DFT results

first-order quasi-harmonic phonons in HSE06 (with r2SCAN's k-mesh correction) predicts that coesite (SiO2) (C2/c) has a vibrationally corrected HSE06 volume V at T = 300 K of 11.65 Å3/atom and a proportion of the positive thermal expansion contribution cancelled by negative-Grüneisen phonons at 300 K in HSE06 of 96 %. When SiO2 (C2/c) is measured, the volume is 11.45 Å³/atom (diffraction).